{"compound": "KNbO3", "space_group": "P4mm", "system": "+2.4% strain along [100], no Poisson relaxation", "method": "GW (G₀W₀@LDA)", "calculated band gap [eV]": 2.78}
{"compound": "CaO3Zr", "space_group": "P3m1", "system": "ε_biax = +2% in the (0001) plane, all other strains zero", "method": "SevenNet-l3i5+D3(BJ) (machine-learned potential)", "lowest optical phonon at the zone centre (negative if imaginary) [cm⁻¹]": 153.2}
{"compound": "NiPd", "space_group": "C2/m", "method": "MACE-MPA-0 (machine-learned potential)", "shear modulus (Hill average) [GPa]": 58.95, "Young's modulus (Hill average) [GPa]": 158.6, "Poisson's ratio (Hill average)": 0.345, "longitudinal speed of sound in a polycrystal [km/s]": 4.918, "transverse speed of sound in a polycrystal [km/s]": 2.390, "elastic Debye temperature [K]": 337.6}
{"compound": "MgBe2As2", "space_group": "P-3m1", "method": "LDA", "formation energy [eV per atom]": -0.35}
{"compound": "SSeZr", "space_group": "C2/m", "system": "lattice fixed to that of SnSSe", "measured": "unstrained SSeZr (alloy, P-3m1): band gap = 1.32 eV (optical absorption)", "method": "rev-vdW-DF2", "calculated band gap [eV]": 0.43}
{"compound": "Zr2TiVSi4", "space_group": "Pmmm", "method": "WC", "density of states within about 0.2 eV of the Fermi level [states/eV per atom]": 0.551}
{"compound": "AuCu2I3", "space_group": "P3m1", "method": "GLLB-SC", "hole mass (harmonic mean over directions) [m_e]": 0.450}
{"compound": "TiMnSi", "space_group": "Pnma", "method": "PBE", "formation energy [eV per atom]": -0.65}
{"compound": "Cu3IrN", "space_group": "Pm-3m", "method": "LDA", "density of states within about 0.2 eV of the Fermi level [states/eV per atom]": 0.718}
{"compound": "defect chalcopyrite CdIn2Se4", "space_group": "I-4", "method": "MACE-MPA-0 (machine-learned potential)", "elastic constant C44 [GPa]": 19.72, "Poisson's ratio (Hill average)": 0.283, "longitudinal speed of sound in a polycrystal [km/s]": 2.944, "transverse speed of sound in a polycrystal [km/s]": 1.618, "elastic Debye temperature [K]": 171.7}
{"compound": "LaPbAlTiO6", "space_group": "P42/mmc", "system": "-1% biaxial strain in the (001) plane", "method": "PBEsol", "volume [Å³ per atom]": 11.3}
{"compound": "Ba2TiVS6", "space_group": "P-3m1", "system": "-1% biaxial strain in the (0001) plane", "method": "PBE", "calculated band gap [eV]": 0.00}